Computed values

AlCo2Si2 (space group P-3m1), (0001) biaxial strain, ε = +3% by MS-PBEl -> calculated band gap 0.0 eV
SnAlAgS4 (space group I-4), (001) biaxial strain, ε = -0.8% by B1WC -> calculated band gap 2.7 eV
CaBrF (space group F-43m) by RS-DDH -> calculated band gap 8.5 eV
Ga4LaSr (space group I-4m2), lattice parameters set to SrLaSi4 values by HISS -> calculated band gap 0.0 eV
InCdSbS (space group Cm) by HSE -> calculated band gap 0.3 eV
ZrP (space group R3m) by HSE -> calculated band gap 0.0 eV
ordered Sr0.8Ba0.2S (space group I4/mmm), lattice parameters set to Sr4PbS5 values by DD-RSH-CAM -> calculated band gap 3.9 eV
Ta2Ba2O7 (space group Imma), [001]–[010] shear strain: +2.4% by HSE -> calculated band gap 4.5 eV
CdLiKS2 (space group P3m1) by HSE -> calculated band gap 2.6 eV
ordered Ba0.25Sr0.75O (space group Pm-3m), (001) biaxial strain, ε = -2% by GGA-PBEsol -> calculated band gap 2.1 eV
HgLiBr3 (space group C2/m) by mTASK -> calculated band gap 3.2 eV
BeCd3S4 (space group I-42m) by HISS+SOC -> calculated band gap 3.2 eV
CuZrY4 (space group P4/mmm), lattice parameters set to Sc4ZrCu values by HSE -> calculated band gap 0.0 eV
ordered In0.5Ga0.5S0.5Te0.5 (space group Pm), (001) biaxial strain, ε = +1% by DSH -> calculated band gap 1.5 eV
AlGa2BAs4 (space group I-42m), lattice parameters set to Ga2AlBP4 values by r²SCAN -> calculated band gap 1.1 eV
ZnNiPtSc (space group F222) by HISS -> calculated band gap 0.0 eV
GaAlSrS4 (space group I222) by DD-RSH-CAM -> calculated band gap 5.3 eV
Y3GeTeSe (space group C2) by mBEEF -> calculated band gap 0.0 eV
CdCa2TeO6 (space group R3) by HSE -> calculated band gap 3.7 eV; vs observed: CdCa2TeO6 (P21/c): band gap 3.9 eV (powder, diffuse reflectance)
InSbS3 (space group Cmc2_1) by r²SCAN+D3(BJ) -> calculated band gap 0.8 eV
ZnAlAsSe (space group R3m), -1.5% biaxial strain in the (0001) plane by evGW0@PBEsol -> calculated band gap 2.6 eV
ordered FrAuSe0.75S0.25 (space group Imm2) by r²SCAN+SOC -> calculated band gap 1.9 eV
SrAlGaPo4 (space group I222) by vdW-DF-cx -> calculated band gap 0.0 eV
ordered Sn0.125Si0.875 (space group P-4m2), (001) biaxial strain, ε = -1% by HSE -> calculated band gap 0.8 eV
ordered ZrAgAl0.25Ga0.75 (space group Imm2) by HSE -> calculated band gap 0.0 eV
Al2ScLa (space group P4/mmm) by BEEF-vdW -> calculated band gap 0.0 eV
ordered Sc0.75Al0.25N (space group Pm-3m), uniaxial [001] strain of -0.75% by HSE -> calculated band gap 1.4 eV
Tl2Li2NaBr5 (space group Cm) by HSE -> calculated band gap 4.0 eV
AlW2RuN4 (space group P3m1) by HSE -> calculated band gap 0.0 eV
AgSbO3 (space group C2/m) by r²SCAN50 -> calculated band gap 4.9 eV; vs observed: AgSbO3 (R-3): optical gap 2.5 eV (at room temperature, by spectroscopic ellipsometry, on a pressed pellet)
Ga3PdIr2 (space group P4/mmm) by MS0 -> calculated band gap 0.0 eV
Lu3InS6 (space group R3) by r²SCAN -> calculated band gap 2.2 eV